Formula	Symmetry	System	Theory	Result	experiment
Al2Mo3N6	P6322	-	DFT (r2SCAN)	incompressibility 284 GPa	-
Be2Ga5P5Se2	Imm2	-	hybrid DFT (HSE06)	calculated E_gap 2.3 eV	-
Pt16O31	Pm	NM calculation	r²SCAN+rVV10	V/N 11 Å^3/atom	-
Gd12Al17Si3O45N3	P1	site: Gd1	an estimate of Ce³⁺'s light (PBEsol ΔSCF and a learned potential's force constants)	estimated Ce³⁺ Stokes shift 0.30 eV; estimated PL linewidth of each Ce(III) doublet component at T = 300 K 239 meV	-
Ti3CuSi3	Cmcm	(113) facet	DFT (r2SCAN)	work function φ 4.5 eV	-
HgGaO2	C2/m	-	r²SCANh	ΔH_f -1.4 eV per atom	-
ordered Cd0.5Zn0.5O	Pmc21	-	the study of doping limits (r²SCAN, against HSE06's band edges)	p-type pinning energy relative to the VBM 0.30 eV; E_C − E_F at the n-type doping limit -2.11 eV	-
RbCuSiS3	C2/m	-	r²SCAN+rVV10	ΔH_f -0.9 eV per atom	-
Ag8Mn7ThF48	P1	-	r²SCAN+U	mass per unit volume 4.71 g/cm^3; ΔE vs. competing phases 22 meV per atom	-
anti-bixbyite Zn3N2	-	-	DFT (r2SCAN)	mass per unit volume 6.49 g/cm^3; ΔE vs. competing phases -23 meV per atom; cohesive energy E_c 2.83 eV per atom	density 6.22 g/cm³ (cubic, 298 K)
LaNb3O9	P212121	-	DFT (r2SCAN)	mass per unit volume 5.88 g/cm^3; ΔE vs. competing phases -1 meV per atom; cohesive energy E_c 6.89 eV per atom	-
TlAg2Zn2(AsO4)3	I41/acd	(001) facet	DFT (r2SCAN)	surface energy per unit area 0.7 J/m²	-